Calculations on HgTl2Te4 (space group I-4) with PET-OMAD-S (machine-learned potential) yield a shear modulus (Hill average) of 12.61 GPa, a Young's modulus (Hill average) of 32.32 GPa, an elastic constant C11 of 34.59 GPa, an elastic constant C12 of 19.84 GPa, an elastic constant C13 of 19.63 GPa and an elastic constant C33 of 34.60 GPa.
Calculations on MnFe2CoPt2 (space group P2/m) with PET-OMat-S (machine-learned potential) yield a shear modulus (Hill average) of 59.01 GPa and a Young's modulus (Hill average) of 160.3 GPa.
With SevenNet-l3i5 (machine-learned potential), we obtain for Hf2GeSiO8 (space group I-4) a shear modulus (Hill average) of 90.07 GPa, a Young's modulus (Hill average) of 238.5 GPa, an elastic constant C11 of 385.8 GPa, an elastic constant C12 of 183.0 GPa, an elastic constant C13 of 147.5 GPa and an elastic constant C33 of 318.5 GPa.
With PET-OMat-S (machine-learned potential), we obtain for NiCuAl (space group F-43m) a shear modulus (Hill average) of 11.24 GPa, a Young's modulus (Hill average) of 32.64 GPa, an elastic constant C11 of 128.7 GPa, an elastic constant C12 of 107.3 GPa and an elastic constant C44 of 11.63 GPa.
With PBE+D3(BJ), we obtain for Ge2N2O (space group Cmc21) a shear modulus (Hill average) of 57.17 GPa and a Young's modulus (Hill average) of 135.1 GPa.
Calculations on Mg2GeSiO6 (space group R3) with SevenNet-l3i5 (machine-learned potential) yield a shear modulus (Hill average) of 101.3 GPa, a Young's modulus (Hill average) of 254.7 GPa, an elastic constant C11 of 358.7 GPa, an elastic constant C12 of 131.7 GPa, an elastic constant C13 of 75.33 GPa and an elastic constant C33 of 306.3 GPa.
With LDA, we obtain for hexagonal Na3Sb (space group P63/mmc) a shear modulus (Hill average) of 14.49 GPa, a Young's modulus (Hill average) of 35.96 GPa, an elastic constant C11 of 49.71 GPa, an elastic constant C12 of 17.20 GPa and an elastic constant C13 of 5.10 GPa.
Calculations on GaSc6InN8 (space group C2/m) with SevenNet-0 (machine-learned potential) yield a shear modulus (Hill average) of 103.6 GPa, a Young's modulus (Hill average) of 264.3 GPa, a Poisson's ratio (Hill average) of 0.275, a longitudinal speed of sound in a polycrystal of 8.081 km/s, a transverse speed of sound in a polycrystal of 4.501 km/s and an elastic Debye temperature of 661.2 K.
With PET-MAD-S 1.6 (machine-learned potential), we obtain for SnGe9 (space group Imm2) a shear modulus (Hill average) of 34.08 GPa, a Young's modulus (Hill average) of 85.32 GPa, a Poisson's ratio (Hill average) of 0.252, a Vickers hardness (empirical estimate) of 5.146 GPa, a longitudinal speed of sound in a polycrystal of 4.398 km/s and a transverse speed of sound in a polycrystal of 2.534 km/s.
With WC, we obtain for CaCdPF (space group P4/nmm) a shear modulus (Hill average) of 30.31 GPa, a Young's modulus (Hill average) of 78.81 GPa, an elastic constant C11 of 136.3 GPa, an elastic constant C12 of 29.87 GPa and an elastic constant C13 of 44.25 GPa.
With PW91, we obtain for AlN (at 10 GPa) a shear modulus (Hill average) of 122.9 GPa, a Young's modulus (Hill average) of 313.4 GPa, an elastic constant C11 of 414.0 GPa, an elastic constant C12 of 166.9 GPa and an elastic constant C13 of 135.2 GPa. As measured, AlN (P63mc) at ambient pressure has a shear modulus of 131 GPa (ceramic, average over several tests, plate impact tests), a C12 of 149 GPa and a C13 of 100 GPa. As measured, AlN (hexagonal, P63mc) at ambient pressure has a Young's modulus of 350 GPa (ceramic, approximate). As measured, AlN (wurtzite, P63mc) at ambient pressure has a C11 of 411 GPa (single crystal, Brillouin scattering).
Calculations on MgZn4O5 (space group Cm) with rigid-ion Morse (force field) yield a shear modulus (Hill average) of 36.29 GPa and a Young's modulus (Hill average) of 100.5 GPa.
With MACE-MPA-0 (machine-learned potential), we obtain for half-Heusler LiZnAs (space group F-43m) a shear modulus (Hill average) of 32.41 GPa, a Young's modulus (Hill average) of 82.45 GPa, an elastic constant C11 of 95.30 GPa, an elastic constant C12 of 42.80 GPa, an elastic constant C44 of 37.31 GPa and a Poisson's ratio (Hill average) of 0.272.
With PET-OMat-S (machine-learned potential), we obtain for CaEuAl8 (space group Cmmm) a shear modulus (Hill average) of 21.75 GPa and a Young's modulus (Hill average) of 57.84 GPa.
Calculations on GaP with GFN1-xTB (tight binding) yield a shear modulus (Hill average) of 39.15 GPa, a Young's modulus (Hill average) of 98.70 GPa, an elastic constant C11 of 105.3 GPa, an elastic constant C12 of 50.38 GPa, an elastic constant C44 of 49.65 GPa and a Poisson's ratio (Hill average) of 0.261. In experiments on it, the shear modulus is 56.5 GPa, the Young's modulus is 140 GPa, the C11 is 141.2 GPa (single crystal, 300 K), the C12 is 63 GPa (cubic, single crystal, 298 K), the C44 is 70.47 GPa (single crystal, 300 K) and the Poisson's ratio is 0.31 (single crystal).
With PET-OMAD-S+D3(BJ) (machine-learned potential), we obtain for wurtzite InP a shear modulus (Hill average) of 30.22 GPa, a Young's modulus (Hill average) of 79.20 GPa, an elastic constant C11 of 111.0 GPa, an elastic constant C12 of 52.70 GPa, an elastic constant C13 of 42.49 GPa and an elastic constant C33 of 130.2 GPa. As measured, InP (F-43m) has a shear modulus of 34.3 GPa (isotropic average of measured elastic constants). As measured, InP (zincblende, F-43m) has a Young's modulus of 92 GPa (single crystal, 300 K, any direction within (111) plane, derived from measured elastic constants, ultrasound velocity).
With MACE-MPA-0 (machine-learned potential), we obtain for CrTaO4 (space group Cmmm) a shear modulus (Hill average) of 100.3 GPa, a Young's modulus (Hill average) of 258.8 GPa, a Poisson's ratio (Hill average) of 0.290, a longitudinal speed of sound in a polycrystal of 6.822 km/s, a transverse speed of sound in a polycrystal of 3.708 km/s and an elastic Debye temperature of 549.4 K. When CrTaO4 (alloy, P42/mnm) is measured, the shear modulus is 107 GPa and the Young's modulus is 268 GPa.
Calculations on MgCo2O3 (space group Imm2) with rigid-ion Morse (force field) (remark: not the ground state) yield a shear modulus (Hill average) of 31.99 GPa, a Young's modulus (Hill average) of 88.08 GPa, a Poisson's ratio (Hill average) of 0.377, a longitudinal speed of sound in a polycrystal of 6.086 km/s, a transverse speed of sound in a polycrystal of 2.706 km/s and an elastic Debye temperature of 396.6 K.
Calculations on half-Heusler ThNiSn with PBEsol yield a shear modulus (Hill average) of 52.22 GPa, a Young's modulus (Hill average) of 135.2 GPa, an elastic constant C11 of 233.6 GPa, an elastic constant C12 of 47.60 GPa and an elastic constant C44 of 34.77 GPa.
With PBE+D3(BJ), we obtain for InAlPSb (space group P3m1) (with the lattice vectors of InAlAsSb) a shear modulus (Hill average) of 28.37 GPa, a Young's modulus (Hill average) of 70.21 GPa, an elastic constant C11 of 85.78 GPa, an elastic constant C12 of 28.25 GPa, an elastic constant C13 of 17.37 GPa and an elastic constant C33 of 103.6 GPa.
Calculations on cubic ZrO2 (space group Fm-3m) with PBE yield a shear modulus (Hill average) of 102.8 GPa, a Young's modulus (Hill average) of 269.4 GPa, an elastic constant C44 of 60.15 GPa, a transverse speed of sound in a polycrystal of 4.104 km/s and an elastic Debye temperature of 611.3 K. In experiments on ZrO2 (Fm-3m), the Young's modulus is 210 GPa (cubic) and the C44 is 60 GPa (cubic, single crystal, Y2O3-stabilised, 4-20 wt% Y2O3). In experiments on ZrO2 (monoclinic, P21/c), the shear modulus is 97 GPa (polycrystal, extrapolated to zero porosity). In experiments on ZrO2 (phase not stated), the transverse speed of sound is 3660 m/s, or 3.66 km/s (ceramic, sample density 5.70 g/cm3).
Calculations on Ge11Si (space group P3m1) with GFN1-xTB (tight binding) yield a shear modulus (Hill average) of 33.11 GPa, a Young's modulus (Hill average) of 85.66 GPa, an elastic constant C11 of 116.7 GPa, an elastic constant C12 of 48.21 GPa, an elastic constant C13 of 42.92 GPa and an elastic constant C33 of 121.6 GPa.
With PET-MAD-S 1.6 (machine-learned potential), we obtain for Ti3HfCAs3 (space group R3m) a shear modulus (Hill average) of 77.82 GPa, a Young's modulus (Hill average) of 198.1 GPa, an elastic constant C11 of 243.0 GPa, an elastic constant C12 of 84.00 GPa, an elastic constant C13 of 112.3 GPa and an elastic constant C33 of 203.5 GPa.
With MACE-MPA-0 (machine-learned potential), we obtain for BaPbZrNbO6 (space group Pmmm) a shear modulus (Hill average) of 55.54 GPa and a Young's modulus (Hill average) of 148.9 GPa.